We ran DFT (PBE) on MnFeAuAl (space group F-43m) (on the lattice of MnFeNiAl) and found that its calculated Eg is 0.00 eV. We ran DFT (PBEsol) on Sc2AlN3 (space group C2/m) and found that its calculated Eg is 0.27 eV. When ordered Sn0.5Ge0.125Si0.375 (space group Pmm2) is calculated with LAK, the calculated Eg is 0.18 eV. We ran revPBE+D3(BJ) on AuTeI (space group P2_1/c) (+3% biaxial strain in the (010) plane) and found that its calculated Eg is 0.96 eV. Experiment gives unstrained AuTeI (P21/c) an optical gap of 0.9 eV (approximate value, spectral reflectance). When InGaPAs (space group R3m) (+0.75% biaxial strain in the (0001) plane) is calculated with PBE0@PBE (remark: doubtful: a single step from semilocal orbitals may not be sound here), the calculated Eg is 1.05 eV. When SnSSe (space group C2/m) (-2.25% uniaxial strain along [010]) is calculated with HSE06@PBE, the calculated Eg is 1.31 eV. Measurements on SnSSe (alloy, P-3m1) find a band gap of 1.59 eV (nanostructure, diffuse reflectance). We ran PBE+D3(BJ) on zirconium molybdate (ZrMo2O8) (space group P-3m1) (-0.75% biaxial strain in the (0001) plane) and found that its calculated Eg is 3.14 eV. When rutile-type ruthenium dioxide (-3.6% biaxial strain in the (001) plane, other dimensions held) is calculated with DFT (PBE), the calculated Eg is 0.00 eV. In the lab, unstrained RuO2 (P42/mnm) shows a band gap of 0 eV (a metal, no gap). When InB4Sb5 (space group R3m) is calculated with HSE06 hybrid DFT, the calculated Eg is 0.00 eV. When indium oxide (In2O3) (space group C2/m) is calculated with LAK, the calculated Eg is 1.54 eV. In experiments on In2O3 (cubic, Ia-3), the band gap is 2.8 eV. We ran DFT (PBEsol) on Ta4CN3 (space group R-3m) (at 7.5 GPa) and found that its calculated Eg is 0.00 eV. When h-BN (space group P63/mmc) (+2% biaxial strain in the (0001) plane) is calculated with r2SCAN meta-GGA, the calculated Eg is 3.93 eV. Experimentally, unstrained BN (hexagonal, P63/mmc) has a band gap of 5.96 eV (indirect). When Hf2ZrNbS8 (space group P-3m1) (-2% biaxial strain in the (0001) plane) is calculated with DFT (PBE), the calculated Eg is 0.00 eV. When CuP2BiSe6 (space group P-31c) (+1.5% uniaxial strain along [11-20]) is calculated with PBE+D3(BJ), the calculated Eg is 0.52 eV. In experiments on unstrained CuP2BiSe6 (P-31c), the band gap is 1.2 eV (powder, 295 K, diffuse reflectance). When InTe (space group C2/m) (on the lattice of InSe) is calculated with r2SCAN meta-GGA (remark: doubtful: the gap is so narrow that the bands may be crossed or inverted), the calculated Eg is 0.11 eV. Experiment gives unstrained InTe (tetragonal TlSe-type, I4/mcm) a band gap of 0.4 eV (77 K, scanning tunnelling spectroscopy). When Ge3Hf3N8 (space group Cc) is calculated with HSE06 hybrid DFT, the calculated Eg is 3.52 eV. We ran DFT-LDA on CaTi2S4 (space group I4_1/amd) and found that its calculated Eg is 0.00 eV. We ran DFT (PBE) on YbReMnSb2 (space group P3m1) (-0.75% uniaxial strain along [0001]) (remark: 4f levels left out) and found that its calculated Eg is 0.00 eV. We ran PW91 on Ba2SnTiO6 (space group P4/mmm) (on the lattice of Pb2SnTiO6) and found that its calculated Eg is 2.00 eV. We ran HSE06@PBE on gallium(II) sulfide (GaS) (space group P-6m2) and found that its calculated Eg is 2.24 eV. As measured, GaS (β) has a band gap of 2.5 eV (indirect). When WTiO4 (space group P-42_1m) (+3% biaxial strain in the (001) plane) is calculated with DFT (PBE), the calculated Eg is 0.00 eV. We ran DFT (PBEsol) on TaZn2 (space group Fd-3m) (+1% uniaxial strain along [111]) and found that its calculated Eg is 0.00 eV. When A15 Ta3Sb is calculated with DFT (PBE), the calculated Eg is 0.00 eV. Measurements on it find a band gap of 0 eV (a metal, no gap). We ran AM05 on antifluorite Rb2S (space group Fm-3m) (at 1.5 GPa) and found that its calculated Eg is 2.24 eV.